Simulation summary

With r2SCAN meta-GGA, we obtain for V_Pt^0 in BaPt5 (P6/mmm) a change of the net moment by a vacancy of 0.00 μB. Calculations on a (010)-oriented Y2Bi4O8Te surface (Cmmm) with r²SCAN+rVV10 yield a work function of 4.95 eV. With r2SCAN meta-GGA, we obtain for a (010)-oriented Mg7Pt23Au4 surface (Cmmm) a surface energy of 1.07 J/m2. With r2SCAN meta-GGA, we obtain for BaAl4 (Cmcm) a net magnetic moment of 0.00 μB/atom. As measured, LaLuO3 (Pnma) has a static permittivity of 22 (perovskite, single crystal). With HSE06 hybrid DFT, we obtain for LaLuO3 (Pnma) a static dielectric constant of 32.2. With r2SCAN meta-GGA, we obtain for a (001)-oriented Co3NiPt5 surface (C2) (slab: large) an adsorption energy of O by r2SCAN of 0.97 eV. With HSE06 hybrid DFT, we obtain for BAs3O6 (P21) a computed band gap of 5.44 eV. Calculations on K3Bi7O9Se3 (P63) with r2SCAN meta-GGA yield an electronic permittivity by r2SCAN of 4.66. In the lab, Ga2O3 (beta, monoclinic, C2/m) shows a band gap of 4.85 eV. In the lab, Ga2O3 (β, C2/m) shows a smallest direct gap of 4.9 eV (ARPES). With HSE06 hybrid DFT, we obtain for bixbyite gallium oxide a computed least direct gap of 4.44 eV and a computed band gap with spin-orbit coupling of 4.32 eV. With r²SCAN+U, we obtain for AlTi17O36 (I-4m2) a density of 3.83 g/cm³, an energy above competing phases of 28 meV/atom and a states at Fermi level of 0.14 per eV per atom. Calculations on Hf3Ni4Si4 (Immm) with r2SCAN meta-GGA yield a bulk modulus of 189 GPa. With r2SCAN meta-GGA, we obtain for NaLa2Zr2Ta3S10 (Cm) a density of 6.01 g/cm³, an energy above competing phases of 89 meV/atom and a cohesive energy of 5.81 eV/atom. With r2SCAN meta-GGA, we obtain for Cu23O12 (P222) a volume of 12.5 Å³/atom. Calculations on SrMo2(PO4)3 (P-1) with r²SCAN+U yield a shear modulus of 45 GPa and a Young's modulus of 107 GPa. With r2SCAN meta-GGA, we obtain for ZrAl2Si (I-4m2) a mean energy of a set of vacancies of 0.77 eV. With r2SCAN meta-GGA, we obtain for LiTl2ZnAlS4 (C222) a net magnetic moment of 0.00 μB/atom. Calculations on BiInF8 (P-1) with r²SCAN with spin-orbit coupling yield a spin splitting at the valence edge in r2SCAN of 0.000 meV, a linear coefficient of the valence edge's spin splitting in r2SCAN of 0.00 eV Å, a share of Rashba's pattern in the valence edge's spins in r2SCAN of 0.00 %, a spin splitting at the conduction edge in r2SCAN of 0.000 meV and a linear coefficient of the conduction edge's spin splitting in r2SCAN of 0.00 eV Å. With r2SCAN meta-GGA, we obtain for GaZr4N4 (R3m) a net magnetic moment of 0.00 μB/atom. Calculations on T2-MgAl2C2 (P-3m1) with derived from HSE06, and from the study of doping limits (r²SCAN, against HSE06's band edges) yield a span between the two doping limits of 2.32 eV. Calculations on V_O^0 in Ba2AuO3 (Immm) (O-rich growth conditions) with r²SCAN+rVV10 yield a formation energy of 1.68 eV. Calculations on FePd12Pt3 (Im-3m) with r2SCAN meta-GGA yield a bulk modulus of 199 GPa. Calculations on ZnB4O7 (Cmcm) with HSE06 hybrid DFT yield a bulk modulus in HSE06 of 237 GPa, a shear modulus in HSE06 of 141 GPa and a Young's modulus in HSE06 of 352 GPa. With r2SCAN meta-GGA, we obtain for IrCu3 (P63/mcm) (remark: the magnetic order is undecided) a net magnetic moment of 0.00 μB/atom. With r²SCAN+rVV10 for the defects, against the other code's G0W0 band edges, we obtain for rock-salt strontium sulfide (Fm-3m) a p-type doping limit above G0W0's valence-band top of 0.28 eV and a n-type doping limit below G0W0's conduction-band bottom of -1.33 eV. Measurements on MgSiP2 (I-42d) find a band gap of 2.03 eV (chalcopyrite, 298 K, pseudodirect, E perpendicular to c, photoconductivity). Calculations on chalcopyrite magnesium silicon phosphide (start: r²SCAN) with G₀W₀@r²SCAN yield a least direct gap by G0W0 from r2SCAN of 2.34 eV and an excess of the least direct gap over the band gap by G0W0 from r2SCAN of 0.00 eV. Calculations on Ca3Zr4O4 (P-3m1) with r2SCAN meta-GGA yield a volume of 16.1 Å³/atom. With r²SCAN+U, we obtain for bismuth pyrotitanate (Bi2Ti2O7) (Fd-3m) a shear modulus of 82 GPa and a Young's modulus of 215 GPa. With r2SCAN meta-GGA, we obtain for a (1-10)-oriented EuGa3Nb12O35F surface (P1) a surface energy of 0.62 J/m2. With r²SCAN+rVV10, we obtain for Bi2HgO4 (C2/m) a density of 9.56 g/cm³ and a cohesive energy of 3.44 eV/atom. Measurements on MgTe (phase not stated) find a cohesive energy of 2.86 eV per atom (heats of formation). Measurements on MgTe (β, wurtzite, P63mc) find a density of 3.81 g/cm³. With r²SCAN+rVV10, we obtain for MgTe (R-3) a density of 3.36 g/cm³, an energy above competing phases of 95 meV/atom and a cohesive energy of 3.09 eV/atom. Calculations on K4MgAl2SiO8 (P-4) with r2SCAN meta-GGA yield a computed band gap of 4.28 eV. With r²SCAN+rVV10, we obtain for PbSn3O8 (P2/m) a volume of 12.5 Å³/atom.